First-principles data

ordered Ge₃.₅Si₁.₅C₂ (space group R3m, #160) by GGA-PBEsol (remark: without LO-TO splitting) => highest zone-center phonon frequency 891 cm⁻¹
SnZnCu₂S₂Te₂ (space group Fmm2, #42), P = 8 GPa by HSE => calculated band gap 0.58 eV
Mg2ZnO3 (space group P-6m2) by GW (G0W0 from r2SCAN) => calculated band gap 4.09 eV
ZnHg₂BeTe₄ (space group R3m, #160) by GGA-PBEsol => volume 29.6 Å³ per atom
NaRuF6 (space group R-3) by r2SCANh => largest spin moment on one atom 2.248 μB
Ni₂YP₂ (space group P3̄m1, #164) by r2SCAN+rVV10 => calculated band gap 0.00 eV
Pd₅Mg (space group Cmmm, #65) by r2SCAN+SOC => density of states within about 0.2 eV of the Fermi level 0.968 states/eV per atom
YAgSSe (space group R3m, #160) by TPSS => mean electron effective mass 1.03 electron masses
WV (space group Pm3̄m, #221) by GGA-PBEsol => volume 14.2 Å³ per atom
ordered SnSe₀.₆Te₀.₄ (space group C2/m, #12) by GGA-PBEsol => shear modulus (Hill average) 29.01 GPa, Young's modulus (Hill average) 73.19 GPa, Poisson's ratio (Hill average) 0.262, longitudinal speed of sound in a polycrystal 3.745 km/s, transverse speed of sound in a polycrystal 2.128 km/s, elastic Debye temperature 231.6 K
NbRhCu (space group I4mm) by PET-OMat-S (machine-learned potential) => formation energy -0.22 eV per atom
ordered Sr₀.₂₅Ca₀.₇₅O (space group Pm3̄m, #221) by r²SCAN => lowest optical phonon at the zone centre (negative if imaginary) 152.6 cm⁻¹, mean electronic relative permittivity 3.528, long-wavelength refractive index (mean over directions) 1.878, birefringence (extraordinary less ordinary index) 0.000
ordered Ta₀.₇₅Nb₀.₂₅Ru (space group Imm2, #44) by r²SCAN => formation energy -0.35 eV per atom
CsFr₂HF₂ (space group C2/m, #12) by r²SCAN => volume 30.1 Å³ per atom
α-PbO2-type TiO₂ by HSE => calculated band gap 4.24 eV [expt.: TiO2 (Pbcn): optical gap = 3.18 eV (nanostructure, roughly, taken as an indirect gap, at an unstated temperature, by EELS and diffuse reflectance, on a nanocrystalline powder)]
Al₂In₂NP₃ (space group Pmm2, #25), +3% uniaxial strain parallel to [010] by rVV10 (remark: doubtful: the gap is so narrow that the bands may be crossed or inverted) => calculated band gap 0.13 eV
Rh5Ag (space group P4/mmm), at 4 GPa by SG4 => calculated band gap 0.00 eV
Sc2RuMg (space group P4/mmm), at 1.5 GPa by HSE => volume 19.8 Å³ per atom
In₄AgNi (space group P4/mmm, #123) by HSE (remark: without LO-TO splitting) => highest zone-center phonon frequency 184 cm⁻¹
Pt₂Ge₂TeS (space group P2₁, #4), P = 10 GPa by PET-OMAD-S (machine-learned potential) => lowest optical phonon at the zone centre (negative if imaginary) 85.59 cm⁻¹
ZrSn2S2Se4 (space group C2/m), at 2 GPa by HSE06+D3(BJ) => calculated smallest direct gap 1.104 eV
Ta2NbRu (space group P4/mmm) by HSE => density of states within about 0.4 eV of the Fermi level 0.436 states/eV per atom
Zn3CdSSeTe2 (space group Cm) by HSE => density 5.287 g/cm³, mean distance to the nearest neighbour 2.489 Å, lattice constant a 8.480 Å, lattice constant b 8.427 Å, lattice constant c 7.279 Å, β of the conventional cell 125.4 °
CaMgO2 (space group Pmmn), +0.8% biaxial strain in the (001) plane by GGA-PBEsol => calculated band gap 4.19 eV